DFT results

columbite-type magnesium metavanadate
functional: HSE06
volume: 10.0 Å³ per atom
observed: MgV2O6 (C2/m): volume = 11.28 Å³/atom (diffraction)

CuBS₂ (space group I4̄2d)
functional: r2SCAN
volume: 14.1 Å³ per atom

Ag₃AsSe₄ (space group Pmn2₁)
functional: r2SCAN
volume: 25.3 Å³ per atom

CoSn₂O₅ (space group Cmcm)
functional: r2SCAN+U
volume: 13.1 Å³ per atom

BCAO (space group R3̄)
functional: r2SCAN
volume: 13.1 Å³ per atom
observed: volume = 13.08 Å³/atom (293 K, diffraction)

Ge₂MoO₆ (space group C2/c)
functional: r2SCAN+U
volume: 13.2 Å³ per atom

BeGeN₂ (space group Pna2₁)
functional: r2SCAN
volume: 9.2 Å³ per atom

KSc₂F₇ (space group Cmmm)
functional: r2SCAN
volume: 14.0 Å³ per atom

BeSnSb₂ (space group I4̄2d)
functional: HSEsol
volume: 27.2 Å³ per atom

antipovite (Cu₅O₂(PO₄)₂)
functional: r2SCAN
volume: 11.1 Å³ per atom
observed: volume = 11.35 Å³/atom (diffraction)

L12 Fe₃Pt
functional: r2SCAN
volume: 13.1 Å³ per atom
observed: volume = 14.49 Å³/atom (diffraction)

LaMo₂O₆ (space group P2₁)
functional: r2SCAN+U
volume: 14.0 Å³ per atom

Sr₃Al₂Ge₂ (space group Immm)
functional: r2SCAN
volume: 28.3 Å³ per atom

Y2AuS (space group Cmcm)
functional: PBEsol
volume: 22.0 Å³ per atom

AgCu2PS4 (space group Pmn21)
functional: r2SCAN
volume: 18.5 Å³ per atom

LiLaAlGe2 (space group I-4m2)
functional: r2SCAN
volume: 20.2 Å³ per atom

Li₄Ge₃ (space group C2/m)
functional: r2SCAN
volume: 17.4 Å³ per atom

silicon monoselenide (space group Cmc2₁)
functional: rev-vdW-DF2
volume: 24.3 Å³ per atom

SrSi₃ (space group I4/mmm)
functional: r2SCAN
volume: 20.5 Å³ per atom

Na₂CoO₃ (space group Cmc2₁)
functional: r2SCAN
volume: 13.9 Å³ per atom

Y₂TiWO₈ (space group C2)
functional: r2SCAN
volume: 12.0 Å³ per atom

Nb2GeC MAX phase (space group P63/mmc)
functional: r2SCAN
volume: 14.3 Å³ per atom

AgCdVO₄ (space group Cmcm)
functional: r2SCAN
volume: 13.5 Å³ per atom
observed: AgCdVO4 (Pnma): volume = 13.29 Å³/atom (diffraction)

CuFeO₃ (space group Pmma)
functional: r2SCAN+U
volume: 10.8 Å³ per atom